DFT results

r2SCAN+U predicts that RbKNaFeF₆ (F4̄3m) has a largest atomic moment of 4.09 μB, a magnetisation of 0.00 T and a lead of parallel spins over the best other order of -1 meV per magnetic atom.

r2SCAN+rVV10 gives GdSb₁₂As₁₀PTe₃₆ (Cm) (remark: the magnetic order is undecided) a largest atomic moment of 7.06 μB, a magnetisation of 0.04 T and a lead of parallel spins over the best other order of 0.0 meV per magnetic atom.

r2SCAN meta-GGA gives BaZr2GeO (P4/nmm) (remark: the magnetic order is undecided) a largest atomic moment of 0.07 μB, a magnetisation of 0.02 T, a size of the spin polarisation at Fermi level of 1 % and a lead of parallel spins over the best other order of 1 meV per magnetic atom.

r2SCAN meta-GGA predicts that YGe (Cmcm) has a largest atomic moment of 0.03 μB, a magnetisation of 0.02 T and a size of the spin polarisation at Fermi level of 18 %.

When Co0.5Mn0.5B (alloy, Pnma) is measured, the saturation moment per atom is 0.4245 μB (VSM). r2SCAN meta-GGA gives MnCoB₂ (P1̄) a largest atomic moment of 2.15 μB, a magnetisation of 0.00 T, a size of the spin polarisation at Fermi level of 0.00 % and a lead of parallel spins over the best other order of -8 meV per magnetic atom.

r2SCAN meta-GGA predicts that Ca₂LaV₂O₇ (Cmc2₁) has a largest atomic moment of 1.08 μB, a magnetisation of 0.00 T, a size of the spin polarisation at Fermi level of 0.00 % and a lead of parallel spins over the best other order of -11 meV per magnetic atom.

r2SCAN meta-GGA predicts that FeNi₂Zn (Fm3̄m) has a largest atomic moment of 3.16 μB, a magnetisation of 1.08 T, a size of the spin polarisation at Fermi level of 68 % and a lead of parallel spins over the best other order of 13 meV per magnetic atom.

r2SCAN+U gives CrTi₂₃O₄₈ (Cm) (remark: the magnetic order is undecided) a largest atomic moment of 1.69 μB, a magnetisation of 0.03 T and a lead of parallel spins over the best other order of 0.0 meV per magnetic atom.

r2SCAN meta-GGA gives Mg₃Ni₄ScTi₈O₂₄ (R3̄) (remark: the magnetic order is undecided) a largest atomic moment of 1.62 μB, a magnetisation of 0.09 T and a lead of parallel spins over the best other order of -5 meV per magnetic atom.

r2SCAN meta-GGA gives Ag₃Cr₄S₈ (R3m) (remark: the magnetic order is undecided) a largest atomic moment of 2.70 μB, a magnetisation of 0.45 T, a size of the spin polarisation at Fermi level of 99 % and a lead of parallel spins over the best other order of 1 meV per magnetic atom.

r2SCAN meta-GGA predicts that Ni₉Au₂O₁₃ (Cm) has a largest atomic moment of 1.63 μB, a magnetisation of 0.00 T, a size of the spin polarisation at Fermi level of 23 % and a lead of parallel spins over the best other order of -61 meV per magnetic atom.

r2SCAN meta-GGA predicts that trivanadium heptoxide (V₃O₇) (C2) (remark: the magnetic order is undecided) has a largest atomic moment of 0.49 μB, a magnetisation of 0.10 T, a size of the spin polarisation at Fermi level of 70 % and a lead of parallel spins over the best other order of 0.0 meV per magnetic atom.

r2SCAN meta-GGA predicts that GdZr₆VO₁₆ (P1) (remark: the magnetic order is undecided) has a largest atomic moment of 6.86 μB, a magnetisation of 0.29 T and a lead of parallel spins over the best other order of 0.0 meV per magnetic atom.

r2SCAN meta-GGA predicts that WCo₂Zn (Fm3̄m) has a largest atomic moment of 1.13 μB, a magnetisation of 0.47 T, a size of the spin polarisation at Fermi level of 95 % and a lead of parallel spins over the best other order of 98 meV per magnetic atom.

r2SCAN meta-GGA gives Zr₂₄RuW₇N₄₈ (Cm) (remark: the magnetic order is undecided) a largest atomic moment of 0.83 μB, a magnetisation of 0.02 T and a lead of parallel spins over the best other order of 0.0 meV per magnetic atom.

As measured, Fe2B (I4/mcm) has a saturation magnetisation of 1.51 T (293 K). As measured, Fe2B (tetragonal CuAl2-type, I4/mcm) has an ordered moment of 1.9 μB (for Fe). r2SCAN meta-GGA predicts that diiron boride (Fe₂B) (Fddd) has a largest atomic moment of 2.49 μB, a magnetisation of 2.00 T, a size of the spin polarisation at Fermi level of 53 % and a lead of parallel spins over the best other order of 158 meV per magnetic atom.